Pr4CoSn8 (space group Pmm2) / DFT (r2SCAN) / formation energy: -0.6 eV/atom
Tl2MnSnTe4 (space group I-42m) / r²SCAN+rVV10 / formation energy: -0.4 eV/atom
rhombohedral manganese platinum fluoride (MnPtF6) (space group R-3, No. 148) / r²SCAN+U / formation energy: -2.1 eV/atom
tetragonal Ca-Fe-Al compound CaFe4Al8 (space group I4/mmm, No. 139) / DFT (r2SCAN) / formation energy: -0.3 eV/atom
orthorhombic tungsten cobalt boride (W2CoB2) (space group Immm, No. 71) / DFT (r2SCAN) / formation energy: -0.4 eV/atom
tetragonal Ir-Cu-Ga compound Ir4CuGa3 (space group I4/mmm, No. 139) / DFT (r2SCAN) / formation energy: -0.4 eV/atom
X2-O5SiY2 / PBE0 / formation energy: -3.5 eV/atom; vs experiment: formation enthalpy -2868 kJ/mol (high-temperature drop solution calorimetry)
hexagonal Sr-Ga-Sn compound Sr2GaSn3 (space group P63/mmc, No. 194) / DFT (r2SCAN) / formation energy: -0.6 eV/atom
orthorhombic indium aluminum nitride (InAl2N3) (space group Cmc21, No. 36) / DFT (r2SCAN) / formation energy: -1.1 eV/atom
TiSn2 (space group Fddd) / DFT (r2SCAN) / formation energy: -0.2 eV/atom
CdAl2O(BO3)2 (space group R32) / DFT (r2SCAN) / formation energy: -2.7 eV/atom
hexagonal Yb-Pd-In compound YbPdIn (space group P-62m, No. 189) / DFT (r2SCAN) / formation energy: -0.8 eV/atom